Simulation summary

Experiment gives MnCO3 (R-3c) a bulk modulus of 107 GPa (calcite structure, powder, 300 K, high-pressure energy-dispersive XRD). calcite-type manganese carbonate was studied in BEEF-vdW, Reuss's bound, as under hydrostatic pressure, where its bulk elastic modulus equals 86 GPa.

When MgO (Fm-3m) is measured, the bulk modulus is 163.1 GPa (experimental value quoted from Sinogeikin and Bass). magnesium oxide in Fm-3m was studied in PET-MAD, Reuss's bound at 300 K, on a structure that the potential relaxed and DFT didn't, where its bulk elastic modulus equals 153 GPa.

Measurements on CdCO3 (R-3c) find a bulk modulus of 98 GPa (powder, 295 K, X-ray P-V data to 7.3 GPa). otavite (CdCO3) in R-3c was studied in HSE06, where its bulk elastic modulus equals 100 GPa.

In experiments on HfV2 (Fd-3m), the bulk modulus is 117 GPa (sound velocity). Within r²SCAN0, C15 HfV2 in Fd-3m is found to have a bulk elastic modulus of 119 GPa.

In experiments on Ta4AlC3 (P63/mmc), the bulk modulus is 261 GPa (high-pressure X-ray diffraction). tantalum aluminum carbide (Ta4AlC3) in P63/mmc was studied in r²SCAN+rVV10, where its bulk elastic modulus equals 252 GPa.

Measurements on Ga2O3 (C2/m) find a bulk modulus of 202 GPa (β). β-Ga2O3 in C2/m was studied in HSE06, where its bulk elastic modulus equals 181 GPa.

In the lab, Cu3Au (Pm-3m) shows a bulk modulus of 152 GPa. Within RPBE, L12 Cu3Au is found to have a bulk elastic modulus of 125 GPa.

In the lab, LiH (Fm-3m) shows a bulk modulus of 31.95 GPa (single crystal, 298 K, natural Li isotopes, adiabatic). NaCl-type lithium hydride was studied in HSEsol, where its bulk elastic modulus equals 38 GPa.

Experiment gives CsBr (Pm-3m) a bulk modulus of 15.92 GPa. Within SCAN, CsCl-type cesium bromide is found to have a bulk elastic modulus of 16 GPa.

Experimentally, InSb (F-43m) has a bulk modulus of 47 GPa (zincblende). zincblende indium antimonide in F-43m was studied in AM05, where its bulk elastic modulus equals 40 GPa.

Measurements on Fe3P (I-4) find a bulk modulus of 162.1 GPa (single crystal, 300 K, single-crystal XRD in a diamond anvil cell with neon). triiron phosphide in I-4 was studied in PBE+D3, where its bulk elastic modulus equals 208 GPa.

Experiment gives Hf3N4 (I-43d) a bulk modulus of 250 GPa (cubic Th3P4 type, approximate, preliminary, pressure derivative fixed at 4). Within RPA, cubic hafnium(IV) nitride (on the r2SCAN structure) is found to have a bulk elastic modulus of 242 GPa.